| crystal | symmetry | system | measured | functional | remark | result |
|---|---|---|---|---|---|---|
| YCo5 | P6/mmm | - | ordered moment = 1.77 μB (CaCu5 type, for Co, 2c site, neutron diffraction) | DFT-PBEsol | - | DOS within ~0.2 eV of E_F 1.504 states/eV per atom; spin polarization near E_F -79.05 %; max. atomic spin moment m_s 1.569 μ_B |
| CuPt-ordered InAlP2 | R3m | -3.6% biaxial strain in the (0001) plane | In0.5Al0.5P (zincblende random alloy, F-43m): smallest direct gap = 2.6 eV (film, low-temperature optical absorption) | GW (G0W0 from PBEsol) | - | computed lowest direct bandgap 2.194 eV |
| ordered Ga₀.₇₅Al₀.₂₅N | P3m1, trigonal | - | - | PET-MAD-S 1.6 (machine-learned potential) | without LO-TO splitting | highest-frequency Γ mode without LO–TO splitting 767 cm^-1 |
| ScGaO₃ | Pm3̄m, cubic | - | - | DFT-PBE | - | computed bandgap energy 0.00 eV |
| HfTaAl3C4 | P-6m2 | +1.6% uniaxial strain along [1-100] | - | SevenNet-l3i5 (machine-learned potential) | - | elastic strain energy 2.374 meV atom⁻¹; uniaxial tensile stress (negative in compression) 4.164 GPa |
| LuScTa₂O₈ | P2, monoclinic | -2.25% biaxial strain in the (001) plane | - | DFT-PBEsol | - | conduction-band effective mass 1.39 m_e |
| spinel MnTi₂O₄ | - | +1% uniaxial strain along [110] | - | DFT-PBEsol | - | net magnetic moment μ 0.53 Bohr magnetons per atom |
| CoCu₂ | I4/mmm, tetragonal | +1.2% shear strain between [001] and [100] | - | PET-OMat-S (machine-learned potential) | - | elastic strain energy 0.452 meV atom⁻¹; shear stress 1.050 GPa |